Simulation summary

crystal; space group; system; functional; theoretical band-gap energy [eV]; experimental value
As5GaY4; Imm2, orthorhombic; -; HISS+SOC; 2.06; -
Au2CdS3SiTe; Cm, monoclinic; -; r2SCAN+SOC; 0.43; -
Cd3SeTe3Zn; R3m, rhombohedral; biaxial ε∥ = -1.5%, (10-10) plane; r2SCAN; 0.87; -
MgHg6Se5Te2; R3m; -2.4% biaxial strain in the (0001) plane, other dimensions held; optPBE-vdW; 0.00; -
AlAs5GaIn3; Imm2, orthorhombic; same cell size and shape as In3GaAlP5; PBEsol; 0.68; -
Al2BGa2P5; R3m, rhombohedral; (10-10)-plane biaxial strain: +1.5%, cell clamped out of plane; mBEEF; 1.20; -
AlB2N3; Imm2, orthorhombic; (010)-plane biaxial strain: +2%, cell clamped out of plane; r2SCAN; 3.75; -
Bi2Li2O2SSe; P4mm, tetragonal; -; PBEsol; 1.28; -
AlVW; P3m1; -; HSE06; 0.00; -
GaInS3; Cmc2_1, orthorhombic; under uniaxial strain of -1% in the [100] direction; HSE06+D3(BJ); 2.90; unstrained GaInS3 (P61): band gap 2.73 eV (imaging spectroscopic ellipsometry)
C5GeSi4; Imm2, orthorhombic; same cell size and shape as SnSi4C5; GFN1-xTB (tight binding); 2.02; -
B3CLa2; Imm2, orthorhombic; -; HSE06; 0.00; -
Cd2Hg2Se3Te; P3m1, trigonal; -; r2SCAN; 0.00; -
MgYAu2Zn2; P-3m1; -; HSE06; 0.00; -
Lu2ScInGaN5; Imm2; -; PBEsol; 1.03; -
BrCd2Cl5Cs2; Cm, monoclinic; same cell size and shape as Cs2Pb2BrCl5; HSE06; 3.75; -
Cd4Se3Te; P-43m, cubic; -; HSE06; 1.40; -
CdAs2 (cadmium diarsenide); I4_122, tetragonal; under uniaxial strain of -0.8% in the [110] direction; HSE06; 0.89; unstrained CdAs2 (I4122): band gap 1.0 eV (298 K)
Al2As3In3Sb2; R3m, rhombohedral; biaxial ε∥ = +3%, (10-10) plane; HSE06; 0.00; -
GaIrSrTi; F-43m, cubic; -; LC-ωPBE; 5.21; -
GaInS3TeZn; P1, triclinic; -; GW (G₀W₀@r2SCAN); 2.50; -
skippenite (Bi2Se2Te); R-3m, rhombohedral; -; rev-vdW-DF2; 0.52; Bi2Se2Te (alloy, R-3m): band gap 0.25 eV (ARPES at 10-80 K)
CdMgSe2; R3m, rhombohedral; -; PBEsol; 1.23; -
Al2InN3; I-4m2, tetragonal; under uniaxial strain of -3% in the [110] direction; HSE06; 2.88; -